compound & symmetry & case & experiment & functional & remark & result \\
\hline
HgCl & I4/mmm & - & formation enthalpy = -132.6 kJ/mol (tetragonal, 298 K) & HSE06 & - & energy of formation -0.7 eV/atom \\
rhombohedral LaIr$_3$ & R$\bar{3}$m, no. 166 & - & - & BEEF-vdW & - & net moment 0.0 μB/atom \\
CaFe2O4-type SrIn$_2$O$_4$ & - & using the r²SCAN-relaxed structure & band gap = 3.6 eV (tunnel structure) & HSE06 & - & calculated least direct gap 3.52 eV \\
defect chalcopyrite HgIn2Te4 & I-4 & - & volume = 33.81 Å³/atom (diffraction) & PBE & - & volume 37 Å³/atom \\
α-Sb$_2$O$_3$ & - & - & formation enthalpy = -1440.6 kJ/mol for Sb4O6 (cubic, 298 K) & PET-OMat (a learned potential that was trained on PBE), at its own relaxed structure and not DFT's & - & energy of formation -1.3 eV/atom \\
rock salt LuN & - & - & - & r2SCAN & - & cohesive energy 6.63 eV per atom \\
tetragonal Tl$_6$SI$_4$ & P4/mnc, no. 128 & using the r2SCAN-rVV10 relaxed structure & band gap = 2.1 eV & LC-ωPBE & - & calculated least direct gap 5.97 eV \\
zinc blende AlP & - & using the r²SCAN-relaxed structure & band gap = 2.42 eV (298 K) & CAM-B3LYP & - & calculated band gap 5.1 eV \\
cubic Li$_2$S & - & - & volume = 15.62 Å³/atom (diffraction) & revPBE+D3 & - & volume 14 Å³/atom \\
B2 FeAl & - & - & bulk modulus = 150 GPa (B2) & r²SCAN, Reuss's bound, as under hydrostatic pressure & - & bulk modulus 103 GPa \\
MnTiO$_3$-I & - & - & volume = 10.89 Å³/atom (diffraction) & r2SCAN & - & volume 11 Å³/atom \\
chalcopyrite CuAlS$_2$ & - & - & - & RPBE & - & isotropic shear modulus 34.3 GPa; isotropic Young's modulus 88.7 GPa; isotropic Poisson's ratio 0.293; elastic constant C11 98.7 GPa; elastic constant C12 54.5 GPa; elastic constant C13 58.1 GPa \\
LaPd2As2 & I4/mmm & - & Debye temperature = 261 K (calorimetric, low-temperature specific heat) & HSE06 & - & Debye temperature 289 K \\
monoclinic WO3 & P21/c & - & volume = 13.24 Å³/atom (diffraction) & vdW-DF-cx & - & volume 13 Å³/atom \\
tetrahedrite Cu$_{12}$Sb$_4$S$_{13}$ & - & using the r²SCAN-relaxed structure & - & HLE17 & - & calculated band gap 0.0 eV \\
monoclinic Zn$_2$MoO$_4$(TeO$_3$) & P2$_1$, no. 4 & using the r²SCAN-relaxed structure & - & DD-RSH-CAM with spin-orbit coupling & - & calculated band gap 6.2 eV \\
monoclinic B$_2$S$_3$ & - & - & volume = 20.04 Å³/atom (diffraction) & B3LYP & it relaxed far from the starting structure & volume 48 Å³/atom \\
hexagonal LaCu$_2$ & P6/mmm, no. 191 & - & a = 4.345, c = 3.819 Å (diffraction) & B3LYP & - & lattice constant a 4.411 Å; lattice constant c 3.936 Å \\
CdSb & Pbca & - & - & HSE06, corrected for spin-orbit coupling & - & calculated least direct gap 0.75 eV \\
tetragonal HoAu$_2$ & I4/mmm, no. 139 & - & - & HSEsol & - & energy of formation -0.9 eV/atom \\
tetragonal TiAu$_2$ & I4/mmm, no. 139 & - & a = 3.419, c = 8.514 Å (C11b) & HSE06 & - & lattice constant a 3.439 Å; lattice constant c 8.684 Å \\
monoclinic LiYbW$_2$O$_8$ & P2/c, no. 13 & - & - & B3LYP & - & energy of formation -2.7 eV/atom \\
gamma-InSe & R3m, no. 160 & - & formation enthalpy = -118 kJ/mol (rhombohedral, 298 K) & optB88-vdW & - & energy of formation -0.5 eV/atom \\
orthorhombic SiP & Cmc21 & - & volume = 20.64 Å³/atom (293 K, diffraction) & vdW-DF-cx & - & volume 20 Å³/atom \\